First-principles data

We ran r²SCAN0 on Zn3In2O6 [R3m] (+3% biaxial strain in the (0001) plane, other dimensions held) and found that its calculated minimum direct band gap is 3.198 eV, its strain energy is 27.02 meV atom⁻¹ and its average in-plane normal stress (+ tensile, − compressive) is 10.72 GPa. In the lab, unstrained Zn3In2O6 (lamellar, wurtzite-type ZnO slabs interspersed with InO3 lamella, R-3m) shows a band gap of 2.6 eV.
We ran SOGGA11-X on Sr3S2Te [P-3m1] and found that its calculated minimum direct band gap is 4.676 eV.
We ran WC on diamond (carbon) ((110) plane strained biaxially by +1.5%) and found that its calculated minimum direct band gap is 5.185 eV. As measured, unstrained C (diamond, Fd-3m) has a smallest direct gap of 7.02 eV (single crystal, 295 K, reflectance).
We ran B3PW91 on CaMg2P2 [#164] and found that its calculated minimum direct band gap is 3.574 eV.
We ran WC on AgLi4NBr2 [R-3m] and found that its calculated minimum direct band gap is 0.466 eV.
When tin carbide (SnC) [#156] is calculated with optB88-vdW (remark: doubtful: the pseudopotential, basis or grid may have caused an error), the calculated minimum direct band gap is 1.680 eV.
We ran GGA-PBEsol on MgCdPt2O6 [R3] and found that its calculated minimum direct band gap is 1.004 eV.
When trigonal Bi2Ge2Te5 is calculated with HSE, the calculated minimum direct band gap is 1.075 eV.
We ran HSE on Ag2NaNbSe4 [#121] (at the lattice parameters of K2NaNbSe4) and found that its calculated minimum direct band gap is 1.511 eV.
We ran TASK on rock-salt CaSe [Fm-3m] (+0.5% uniaxial strain along [111]) and found that its calculated minimum direct band gap is 4.403 eV. Experiment gives unstrained CaSe (Fm-3m) a smallest direct gap of 4.9 eV.
When cubic antiperovskite AsMg3N is calculated with HSE, the calculated minimum direct band gap is 2.316 eV.
When MnHfO3 [R-3] is calculated with SCAN, the calculated minimum direct band gap is 3.313 eV.
We ran GW (G0W0@HSE06) on Al2Ga2N5Sc [#160] ((0001) plane strained biaxially by -1%) and found that its calculated minimum direct band gap is 4.202 eV.
We ran HSE on chalcopyrite cadmium germanium arsenide [#122] (-1.5% strain applied along the [110] axis) and found that its calculated minimum direct band gap is 0.530 eV, its strain energy is 1.573 meV atom⁻¹ and its axial stress under uniaxial loading (tensile positive) is -1.324 GPa. Experiment gives unstrained CdGeAs2 (I-42d) a band gap of 0.53 eV (0 K).
When HfHgN2 [#166] is calculated with HSE, the calculated minimum direct band gap is 2.502 eV.
When CdMgSSe [R3m] (+0.75% biaxial strain in the (0001) plane) is calculated with GGA-PBEsol, the calculated minimum direct band gap is 1.155 eV.
We ran HSE06+D3 on beta-GaS [P63/mmc] (+3.6% shear strain between [1-100] and [0001]) and found that its calculated minimum direct band gap is 2.806 eV, its strain energy is 0.472 meV atom⁻¹ and its shearing stress is 0.176 GPa. Experiment gives unstrained GaS (P63/mmc) a smallest direct gap of 3.05 eV.
We ran HSE on Al2BGa2P5 [#160] and found that its calculated minimum direct band gap is 1.617 eV and its directional harmonic mean hole mass ⟨1/m_h*⟩⁻¹ is 0.286 mₑ.
We ran HISS+SOC on Zn4SSe3 [P3m1] and found that its calculated minimum direct band gap is 2.841 eV.
We ran r²SCAN+D3(BJ) on F3O3Rb3W [#146] ([1-100], [11-20] shear strain component = +3%) and found that its calculated minimum direct band gap is 5.024 eV.
When AgCl6IrK2 [#164] is calculated with HSE, the calculated minimum direct band gap is 3.590 eV.
When CsAu [Fm-3m] is calculated with RS-DDH, the calculated minimum direct band gap is 3.409 eV.
When Au2LuO6Sc [#10] ((100) plane strained biaxially by +3%) is calculated with HISS, the calculated minimum direct band gap is 2.554 eV, the strain energy is 28.37 meV atom⁻¹ and the average in-plane normal stress (+ tensile, − compressive) is 10.99 GPa.
We ran DD-PBE0 on Cu2ZnCl4 [I-42m] and found that its calculated minimum direct band gap is 4.166 eV.